Q: What does PBEsol give for Ba2PoMnO6 (Fm-3m) (remark: not the ground state)?
A: The theoretical widest gap in the density of states around EF is 1.111 eV and the theoretical energy gap between occupied and unoccupied states is 1.111 eV.

Q: What does DSH give for CoC14N2H18O5 (Pm)?
A: The theoretical widest gap in the density of states around EF is 5.606 eV, the theoretical energy gap between occupied and unoccupied states is 5.606 eV and the maximum atom-resolved spin moment is 2.765 μ_B.

Q: What does PBEsol give for Cl substituting for Br (Cl_{Br}) in Fr2ScTlBr6 (Fm-3m) (1 in 24)?
A: The theoretical widest gap in the density of states around EF is 2.806 eV and the theoretical energy gap between occupied and unoccupied states is 2.806 eV.

Q: What does HSE12 give for CaCr2O6 (C2/m) (remark: doubtful)?
A: The theoretical widest gap in the density of states around EF is 2.889 eV.

Task: estimate the DD-RSH-CAM result for Sb substituting for Bi (Sb_{Bi}) (site 3 of 3) in BiTeO4 (P1) (1 in 8).
Answer: theoretical widest gap in the density of states around EF 4.109 eV and theoretical energy gap between occupied and unoccupied states 4.109 eV

Q: What does HSE06 give for As substituting for N (As_{N}) in Li8N2Te (I4_1md) (1 in 8)?
A: The theoretical widest gap in the density of states around EF is 2.880 eV and the theoretical energy gap between occupied and unoccupied states is 2.880 eV.

Task: estimate the LAK result for ordered Sc0.5In0.5N (P3m1).
Answer: theoretical widest gap in the density of states around EF 1.413 eV and theoretical energy gap between occupied and unoccupied states 1.413 eV

Task: estimate the WC result for BaIn2O4 (I4_1/amd).
Answer: theoretical widest gap in the density of states around EF 1.508 eV and theoretical energy gap between occupied and unoccupied states 1.508 eV
Measurements on BaIn2O4 (monoclinic, P21/c) find a band gap of 2.8 eV (powder, diffuse reflectance).

Task: estimate the rev-vdW-DF2 result for a neutral Ge interstitial in GeSi13 (Cm) (28-atom cell).
Answer: theoretical widest gap in the density of states around EF 0.639 eV and theoretical energy gap between occupied and unoccupied states 0.000 eV

Task: estimate the r²SCAN+D3(BJ) result for a neutral B vacancy defect (v_{B}) (site 1 of 2) in Cd3B2O6 (P-1) (44-atom cell).
Answer: theoretical widest gap in the density of states around EF 0.881 eV and theoretical energy gap between occupied and unoccupied states 0.881 eV

Q: What does HSE06 give for SnSSe (R3m)?
A: The theoretical widest gap in the density of states around EF is 1.414 eV and the theoretical energy gap between occupied and unoccupied states is 1.414 eV.
Experimentally, SnSSe (alloy, P-3m1) has a band gap of 1.59 eV (nanostructure, diffuse reflectance).

Task: estimate the DD-RSH-CAM result for ordered Sc0.25Al0.75N (Amm2).
Answer: theoretical widest gap in the density of states around EF 4.916 eV and theoretical energy gap between occupied and unoccupied states 4.916 eV

Task: estimate the r2SCAN result for ordered MgS0.25Te0.75 (Pmm2).
Answer: theoretical widest gap in the density of states around EF 2.380 eV and theoretical energy gap between occupied and unoccupied states 2.380 eV

Task: estimate the HSE06 result for a neutral Bi vacancy defect (Va_{Bi}) in PbBiVO5 (P-1) (32-atom cell).
Answer: theoretical widest gap in the density of states around EF 1.310 eV, theoretical energy gap between occupied and unoccupied states 1.063 eV, M_tot per cell 1 μ_B and maximum atom-resolved spin moment 0.202 μ_B

Task: estimate the PBEsol+U result for a neutral Si vacancy in YTiSi2O7 (C2) (33-atom cell).
Answer: theoretical widest gap in the density of states around EF 3.368 eV and theoretical energy gap between occupied and unoccupied states 0.452 eV

Task: estimate the M05 result for InGa4N5 (Cm).
Answer: theoretical widest gap in the density of states around EF 3.228 eV and theoretical energy gap between occupied and unoccupied states 3.228 eV
When In0.20Ga0.80N (alloy, P63mc) is measured, the band gap is 2.4 eV (film, 298 K, n-type, corrected for Fermi energy using interpolated electron mass, resonant Raman scattering).

Task: estimate the LDA result for Cs2OsO2Cl4 (I4/mmm).
Answer: theoretical widest gap in the density of states around EF 1.688 eV and theoretical energy gap between occupied and unoccupied states 1.688 eV

Task: estimate the HSE06 result for Be substituting for Cu (5-fold site) in α-Cu3V2O8 (P-1) (1 in 6).
Answer: theoretical widest gap in the density of states around EF 2.823 eV, theoretical energy gap between occupied and unoccupied states 2.823 eV, M_tot per cell 5 μ_B and maximum atom-resolved spin moment 0.771 μ_B
Measurements on undoped Cu3V2O8 (P-1) find a band gap of 2.18 eV (powder, diffuse reflectance).

Q: What does DD-r²SCANH give for In3Ga2Al3P8 (Pm)?
A: The theoretical widest gap in the density of states around EF is 2.173 eV and the theoretical energy gap between occupied and unoccupied states is 2.173 eV.

Task: estimate the HSE06 result for K2GeSe3 (P-1).
Answer: theoretical widest gap in the density of states around EF 2.696 eV and theoretical energy gap between occupied and unoccupied states 2.696 eV

Q: What does DD-RSH-CAM give for NaCaVO4 (Cmcm)?
A: The theoretical widest gap in the density of states around EF is 7.648 eV and the theoretical energy gap between occupied and unoccupied states is 7.648 eV.

Task: estimate the HSE06 result for a neutral Ga-on-Al antisite defect (Ga_{Al}) in Ga2AlAs3 (P2_1) (72-atom cell).
Answer: theoretical widest gap in the density of states around EF 1.817 eV and theoretical energy gap between occupied and unoccupied states 1.817 eV

Task: estimate the PBEsol result for a neutral Mg vacancy defect (v_{Mg}) in CsMgBr3 (P6_3/mmc) (30-atom cell) (remark: doubtful: the moment doesn't fit the electron count, so bands are partly filled on this k-mesh).
Answer: theoretical widest gap in the density of states around EF 4.169 eV and theoretical energy gap between occupied and unoccupied states 0.000 eV

Q: What does PBE0 give for CdZn4S2Se3 (Imm2)?
A: The theoretical widest gap in the density of states around EF is 2.887 eV and the theoretical energy gap between occupied and unoccupied states is 2.887 eV.

Q: What does TPSSh give for SrTa4O11 (P6_322)?
A: The theoretical widest gap in the density of states around EF is 4.559 eV and the theoretical energy gap between occupied and unoccupied states is 4.559 eV.

Q: What does DD-RSH-CAM give for In3Ga3Se5Te (P3m1)?
A: The theoretical widest gap in the density of states around EF is 1.323 eV and the theoretical energy gap between occupied and unoccupied states is 1.323 eV.

Q: What does PBEsol give for Ta substituting for Y (Ta_{Y}) in beta-Y2Si2O7 (1 in 6)?
A: The theoretical widest gap in the density of states around EF is 4.170 eV and the theoretical energy gap between occupied and unoccupied states is 0.106 eV.

Task: estimate the r2SCAN result for Sn substituting for Ga in a sheet of RhGaSe3 (1 in 4).
Answer: theoretical widest gap in the density of states around EF 0.447 eV and theoretical energy gap between occupied and unoccupied states 0.000 eV

Task: estimate the HSE06 result for S substituting for O (S_{O}) (site 3 of 4) in Ge3PO4F3 (P1) (6.25% S).
Answer: theoretical widest gap in the density of states around EF 4.874 eV and theoretical energy gap between occupied and unoccupied states 4.874 eV

Task: estimate the HSE06 result for Sb substituting for P in In2Ga2PAs3 (Pm) (1 in 4).
Answer: theoretical widest gap in the density of states around EF 0.798 eV and theoretical energy gap between occupied and unoccupied states 0.798 eV

Task: estimate the HISS result for a neutral Te vacancy defect (v_{Te}) (site 7 of 7) in ordered MoS0.25Te1.75 (P1) (24-atom cell).
Answer: theoretical widest gap in the density of states around EF 0.619 eV and theoretical energy gap between occupied and unoccupied states 0.619 eV

Task: estimate the HSE06 result for Mg2CdZnO4 (P3m1).
Answer: theoretical widest gap in the density of states around EF 2.259 eV and theoretical energy gap between occupied and unoccupied states 2.259 eV